compound	space group	case	functional	remark	result	experiment
L10 CoPt	-	(110) slab, 9.4 Å thick film	DFT (PBEsol)	-	net magnetic moment μ 1.14 μB/atom	-
trigonal GaAlAsSb	P3m1	(11-20) slab, 4.2 Å thick film	DFT (PBEsol)	-	IP 5.38 eV	-
orthorhombic Na3LiAgCl3Br2	Imm2	(100) slab, 6.0 Å thick film	DFT (PBEsol)	-	E_surf 0.35 J/m2	-
monoclinic Al4P2AsSb	Pm	-	revTPSS	-	cell volume per atom 23.2 Å³ per atom	-
tetragonal Th2Cu	I4/mcm	(101) slab, 4.4 Å thick film	DFT (PBEsol)	-	vacuum work function 3.26 eV	-
triclinic MnBi2Se4	P-1	tin-for-bismuth substitution (SnBi) (7-fold site), 1-in-8 replacement	DFT (r2SCAN)	not the ground state	net spin magnetization integrated over the cell 19 μB; maximum local spin moment 4.380 μB	-
TaS2	-	bismuth-for-tantalum substitution (BiTa) in a sheet, 1-in-12 replacement	DFT (r2SCAN)	-	vacuum work function 5.23 eV	-
orthorhombic ordered Ga0.5Al0.5N	Pmn2_1	-	PET-OMAD-S+D3(BJ) (machine-learned potential)	-	cell volume per atom 10.7 Å³ per atom	-
W5Ge4Si6	P1	As substituting for Ge (site 4 of 4), 1 in 8	DFT (PBEsol)	-	ΔE_sub 0.44 eV	-
BaFe2PAs	I4mm	-	SevenNet-l3i5 (machine-learned potential)	-	Voigt–Reuss–Hill shear modulus 36.55 GPa; aggregate Young's modulus Y (VRH) 94.21 GPa; elastic modulus C11 154.9 GPa; elastic modulus C12 49.53 GPa; elastic modulus C13 51.77 GPa; elastic modulus C33 83.17 GPa	-
trigonal MoTiS3Te	P3m1	antimony-for-sulfur substitution (SbS) (site 1 of 3), 8.33% Sb-doped	PBE+D3(BJ)	-	cell length a 3.291 angstrom; lattice constant c 12.56 angstrom; average distance from the impurity site to the 3 nearest atoms 2.739 angstrom; relative variation of the volume per atom 2.247 %	-
PtNiCu2	Cm	(010) surface, 6.6 Å film	DFT (PBEsol)	-	net magnetic moment μ 0.15 μB/atom	-
orthorhombic Ta2O5	Cmmm	neutral oxygen vacancy (VO) (site 3 of 3), 28-atom supercell, O-rich conditions	RPBE	doubtful: it includes the strain energy of another functional's geometry	E_form 5.92 eV	-
hexagonal ordered W0.125Mo0.875N	P-6m2	-	DFT (r2SCAN)	-	density of electronic states g(E) within roughly 0.4 eV on either side of the Fermi level 0.371 states/eV per atom	-
cubic Mg4TeO7	F-43m	gallium-for-magnesium substitution (GaMg), 1-in-8 replacement	DFT (PBEsol)	doubtful	ΔE_sub 1.09 eV	-
tetragonal MgCd4Se2Te3	I-4m2	(100) slab, 6.7 Å thick film	DFT (PBEsol)	-	electron affinity χ 3.89 eV	-
Pt4SeS7	-	Br substituting for S (site 1 of 3) in a sheet, 1 in 21	LAK	doubtful	net spin magnetization integrated over the cell 1 μB	-
rhombohedral MgZnGe2O6	R3	neutral germanium antisite on the magnesium site (GeMg), supercell size: 40 atoms, reference: pure elements	MACE-MPA-0 (machine-learned potential)	-	E_form 4.67 eV	-
monoclinic ordered CdSe0.5S0.5	Cm	-	DFT (PBEsol)	-	bulk modulus 56 GPa	-
hexagonal BaAu5	P6/mmm	-	DFT (PBEsol)	doubtful: the k-mesh, or the interpolation on it, may be too coarse	cell volume per atom 21.4 Å³ per atom	volume = 21.23 Å³/atom (diffraction)
2H Cu3Al martensite	-	(100) slab, 4.2 Å thick film	DFT (r2SCAN)	-	E_surf 1.46 J/m2	-
trigonal MgHg2SeTe2	P3m1	silver-for-mercury substitution (AgHg) (next to 3 Se and 1 Te), 12.5% Ag-doped	PW91	-	calculated gap between the highest occupied and lowest unoccupied levels 0.000 eV	-
As4P3I3	Cm	-	PBE+D3(BJ)	-	mean interlayer spacing ⟨d⟩ 7.674 angstrom	-
stannite Cu2CdGeSe4	I-42m	neutral Ge vacancy, 32-atom cell	DFT (PBE)	doubtful	net spin magnetization integrated over the cell 0.490 μB; maximum local spin moment 0.025 μB	-